First-principles data

We ran GGA-PBE on ScZnInO4 in R3m, no. 160 and found that its average volume per atom is 13.2 Å^3/atom.
When NbOCl3 in P42/mnm (-1.2% biaxial strain in the (001) plane) is calculated with PET-OMAD-S+D3(BJ) (machine-learned potential), the average volume per atom is 21.0 Å^3/atom. Measurements on unstrained NbOCl3 (P42/mnm) find a volume of 23.40 Å³/atom (diffraction).
We ran DFT-LDA on wurtzite BP in P63mc, no. 186 (biaxial ε∥ = -0.5%, (0001) plane) and found that its average volume per atom is 11.2 Å^3/atom. Experimentally, unstrained BP (F-43m) has a volume of 11.68 Å³/atom (diffraction).
When NiPd in R-3m, no. 166 is calculated with GGA-PBEsol, the average volume per atom is 12.7 Å^3/atom.